First-principles data

[r²SCAN] rock-salt HgTe [Fm-3m], at 0.5 GPa: mean atomic volume = 28.0 Å3/atom; vs experimental value: HgTe (F-43m) at ambient pressure: volume 33.50 Å³/atom (diffraction)
[GGA-PBEsol] AgPbAs [P4₂/mmc, tetragonal], P = 6 GPa: mean atomic volume = 24.5 Å3/atom
[r²SCAN+rVV10] Sn₃C₂Ge [P3m1, trigonal], P = 4 GPa: mean atomic volume = 18.8 Å3/atom
[rev-vdW-DF2] Ge₂SbGaS₅ [P3m1, trigonal]: mean atomic volume = 20.8 Å3/atom
[MACE-MPA-0 (machine-learned potential)] TiC [P63/mmc]: mean atomic volume = 12.1 Å3/atom; vs experimental value: TiC (Fm-3m): volume 10.13 Å³/atom (diffraction)
[LAK] TiNbB₄ [P6/mmm, hexagonal]: mean atomic volume = 9.1 Å3/atom
[r²SCAN] rhombohedral Sb [R-3m]: mean atomic volume = 31.5 Å3/atom; vs experimental value: volume 30.21 Å³/atom (299 K, diffraction)
[PBE+D3(BJ)] MgCd₅Se₃Te₃ [P3m1, trigonal] (remark: doubtful: the cell isn't fully relaxed): mean atomic volume = 31.5 Å3/atom